Simulation summary

LAK predicts that monoclinic Ti<sub>2</sub>RuSi<sub>2</sub> (C2/m) (remark: doubtful: the average over energy may be far from the value at the Fermi level itself, and can even change the other way) has a density of states within about 0.4 eV of the Fermi energy of 0.639 states/eV per atom.
r2SCAN+rVV10 predicts that YCd (R-3m) has a density of states within about 0.4 eV of the Fermi energy of 0.800 states/eV per atom.
vdW-DF2 gives monoclinic Nb<sub>6</sub>V<sub>4</sub>CrFe (C2/m) a density of states within about 0.4 eV of the Fermi energy of 1.390 states/eV per atom.
TM gives orthorhombic CoPt (Pmma) (remark: not the ground state) a density of states within about 0.4 eV of the Fermi energy of 0.995 states/eV per atom and a highest spin magnetic moment among all atomic sites of 1.999 μ_B. When CoPt (P4/mmm) is measured, the ordered moment is 1.7 μB (powder, for Co, neutron diffraction).
DFT (r2SCAN) predicts that orthorhombic NbWMoMn (Imm2) has a density of states within about 0.4 eV of the Fermi energy of 0.442 states/eV per atom.
optB86b-vdW predicts that monoclinic Ti<sub>4</sub>Co<sub>7</sub>Ni (P2/m) (at 10 gigapascals) has a density of states within about 0.4 eV of the Fermi energy of 1.334 states/eV per atom.
SCAN+rVV10 predicts that rhombohedral Cr<sub>2</sub>MoMn (R-3m) (remark: doubtful) has a density of states within about 0.4 eV of the Fermi energy of 0.725 states/eV per atom, a spin polarization P close to the Fermi level of 49.19 % and a highest spin magnetic moment among all atomic sites of 3.042 μ_B.
GAM gives orthorhombic ScCoIr<sub>2</sub>B<sub>2</sub> (Cccm) ((010) biaxial strain, ε<sub>∥</sub> = +2%, ε<sub>⊥</sub> = 0) a density of states within about 0.4 eV of the Fermi energy of 0.518 states/eV per atom, an E(ε) − E(0) of 15.54 meV atom⁻¹ and an average in-plane stress (tensile positive) of 10.28 GPa.
HISS gives hexagonal ZrNbTiN<sub>3</sub> (P6<sub>3</sub>22) a density of states within about 0.4 eV of the Fermi energy of 0.405 states/eV per atom.
r2SCAN+SOC predicts that orthorhombic TiTa<sub>2</sub>W (Immm) has a density of states within about 0.4 eV of the Fermi energy of 1.101 states/eV per atom.
SCAN+rVV10 predicts that rhombohedral SnPbSi<sub>2</sub> (R3m) has a density of states within about 0.4 eV of the Fermi energy of 0.201 states/eV per atom.
r2SCAN+rVV10 gives orthorhombic CrAg<sub>5</sub> (Cmmm) a density of states within about 0.4 eV of the Fermi energy of 0.275 states/eV per atom and a highest spin magnetic moment among all atomic sites of 4.087 μ_B.
WC gives In6Bi3Te2Se (C2/m) a density of states within about 0.4 eV of the Fermi energy of 0.425 states/eV per atom.
DFT (LDA) predicts that Ti6TaMoGe4 (#12) has a density of states within about 0.4 eV of the Fermi energy of 0.746 states/eV per atom.
DFT-PBEsol gives monoclinic Sc<sub>6</sub>N<sub>3</sub>S<sub>2</sub>O (C2/m) a density of states within about 0.4 eV of the Fermi energy of 0.294 states/eV per atom.
optB88-vdW predicts that SnSi11 (P3m1) (on the lattice of GeSi11) has a density of states within about 0.4 eV of the Fermi energy of 0.098 states/eV per atom.
hybrid DFT (HSE06) gives orthorhombic MnMo<sub>2</sub>Al<sub>3</sub> (Cmmm) (remark: not the ground state) a density of states within about 0.4 eV of the Fermi energy of 0.562 states/eV per atom and a highest spin magnetic moment among all atomic sites of 3.947 μ_B.
DFT (r2SCAN) predicts that monoclinic ScAlGe (P2<sub>1</sub>/m) has a density of states within about 0.4 eV of the Fermi energy of 0.315 states/eV per atom.
DFT-PBEsol predicts that monoclinic Ba<sub>2</sub>GaTe<sub>4</sub> (P2<sub>1</sub>/m) has a density of states within about 0.4 eV of the Fermi energy of 0.085 states/eV per atom, an isotropic shear modulus μ (Hill approximation) of 14.30 GPa, an isotropic Young's modulus in the Voigt–Reuss–Hill (VRH) scheme of 36.74 GPa, a frequency of the highest optical mode at Γ in the computed cell of 220.2 1/cm, a Voigt-Reuss-Hill Poisson ratio ν<sub>VRH</sub> of 0.284 and an isotropic aggregate V<sub>P</sub> of 2.870 km/s.
DFT-PBEsol gives orthorhombic BaMgAu<sub>2</sub>Zn (F222) a density of states within about 0.4 eV of the Fermi energy of 0.458 states/eV per atom.
SOGGA predicts that PdPtTe2 (C2/m) has a density of states within about 0.4 eV of the Fermi energy of 0.511 states/eV per atom and a frequency of the highest optical mode at Γ in the computed cell of 177.0 1/cm.
DFT-PBEsol gives antiperovskite Mn<sub>4</sub>N a density of states within about 0.4 eV of the Fermi energy of 0.940 states/eV per atom, a spin polarization P close to the Fermi level of 44.37 % and a highest spin magnetic moment among all atomic sites of 3.066 μ_B. Experimentally, it has an ordered moment of 3.9 μB (for Mn, corner site, neutron diffraction).
TPSS gives tetragonal Ti<sub>6</sub>Nb<sub>2</sub>PdPt<sub>3</sub> (I4mm) a density of states within about 0.4 eV of the Fermi energy of 1.175 states/eV per atom.
r2SCAN+SOC predicts that orthorhombic PbGe<sub>5</sub>Si<sub>2</sub> (Pmm2) has a density of states within about 0.4 eV of the Fermi energy of 0.041 states/eV per atom.
vdW-DF-cx predicts that trigonal HgPd<sub>2</sub>Cu<sub>3</sub> (P-3m1) has a density of states within about 0.4 eV of the Fermi energy of 0.355 states/eV per atom.
AM05 gives tetragonal TaVCu<sub>6</sub>Zn<sub>4</sub> (I4/mmm) a density of states within about 0.4 eV of the Fermi energy of 0.495 states/eV per atom.
DFT (r2SCAN) predicts that tetragonal Ge<sub>13</sub>C (I-4m2) has a density of states within about 0.4 eV of the Fermi energy of 0.074 states/eV per atom.
hybrid DFT (HSE06) predicts that HfZrNi4Cu6 (Immm) has a density of states within about 0.4 eV of the Fermi energy of 0.410 states/eV per atom and an alloy formation enthalpy from the P6/mmm parent compounds ZrNi<sub>2</sub>Cu<sub>3</sub> and HfNi<sub>2</sub>Cu<sub>3</sub> of 0.108 meV atom⁻¹.
BEEF-vdW gives cubic HgO<sub>2</sub> (Pa-3) a density of states within about 0.4 eV of the Fermi energy of 0.357 states/eV per atom.
hybrid DFT (HSE06) predicts that orthorhombic Sr<sub>3</sub>Hf<sub>2</sub>TiPt<sub>6</sub> (Cmmm) has a density of states within about 0.4 eV of the Fermi energy of 0.472 states/eV per atom and a frequency of the highest optical mode at Γ in the computed cell of 238.1 1/cm.
r2SCAN+SOC gives monoclinic ScZrIr<sub>2</sub> (C2/m) a density of states within about 0.4 eV of the Fermi energy of 0.544 states/eV per atom.
DFT-PBEsol gives PtPd3Mn4 (I4/mmm) a density of states within about 0.4 eV of the Fermi energy of 0.542 states/eV per atom and a highest spin magnetic moment among all atomic sites of 3.660 μ_B.